DFT results

Compound, Symmetry, Case, Method, Remark, Calculated energy band gap [eV], observed
Zn3CdO4, Pm-3m, -, rSCAN, doubtful: so small a gap may close between the k-points, 0.1, "Zn3CdO4 (alloy, P63mc): band gap = 2.46 eV (film, near-band-edge luminescence)"
cubic CuNiAl2, Fm-3m, -, PBEsol, -, 0.0, -
LiF, Fm-3m, -, HSE06@PBE, -, 11.4, "band gap = 13.7 eV (rock salt, mostly low-temperature values)"
cubic SrPb3Se4, Pm-3m, -, PBEsol, -, 0.3, -
BeCdSSe, P3m1, -2.25% biaxial strain in the (0001) plane, GW (G0W0 from PBE), -, 1.7, -
B2AsSb, R3m, "+3% uniaxial strain along [0001], other dimensions held", PBEsol, -, 0.5, -
CaF2, Fm-3m, "+2% biaxial strain in the (111) plane, other dimensions held", HSE06@PBE, -, 9.2, unstrained CaF2 (Fm-3m): band gap = 12.0 eV (approximate value)
TaTiMo, P3m1, -, AM05, -, 0.0, -
CdZnS2, P-4m2, -, HSE06@PBE, -, 2.4, -
trigonal ordered Ge0.25Si0.75, P3m1, -, SCAN, -, 0.6, -
zinc-blende cadmium selenide, -, -0.8% uniaxial strain along [001], LDA, -, 0.5, "unstrained CdSe (zincblende, F-43m): band gap = 1.7 eV (300 K)"
2H-silver indium oxide, -, -, PBE, -, 0.3, AgInO2 (R-3m): band gap = 2.0 eV
A15 Ti3Ir, -, -, PBEsol, -, 0.0, "band gap = 0 eV (A15, a metal, no gap)"
rhombohedral KInS2, R-3m, -, HSE06@PBE, -, 2.9, -
Al2PSb, P-4m2, +1.2% uniaxial strain along [110], PBE0, -, 1.9, -
tetragonal LiBGeO4, I-4, +0.8% biaxial strain in the (001) plane, PBEsol, -, 4.6, -
NaCl (sodium chloride), -, -, GW (G0W0 from PBE), -, 8.1, band gap = 8.97 eV
rhombohedral ordered AlAs0.5P0.5, R-3m, -, PBEsol, -, 0.0, -
wurtzite boron nitride, -, -, GW (G0W0 from PBE), -, 6.7, "BN (phase not stated): band gap = 6.4 eV (300 K, indirect)"
zinc-blende AlP, F-43m, +1.5% shear strain between [001] and [110], HSE06, -, 2.2, "unstrained AlP (zincblende, F-43m): band gap = 2.41 eV (298 K, indirect)"
NaCl-type strontium selenide, -, -, GW (G0W0 from PBEsol), -, 3.4, "band gap = 3.81 eV (NaCl type, single crystal, 2 K, indirect, X conduction band to Gamma valence band)"
zinc-blende ZnS, F-43m, +0.8% biaxial strain in the (001) plane, HSE06@PBE, -, 3.3, "unstrained ZnS (sphalerite, F-43m): band gap = 3.54 eV (298 K)"
cubic HfNiGe, F-43m, -, GW (G0W0 from PBE), -, 1.2, -
hexagonal Au2PdSn, P-6m2, -, LDA, -, 0.0, -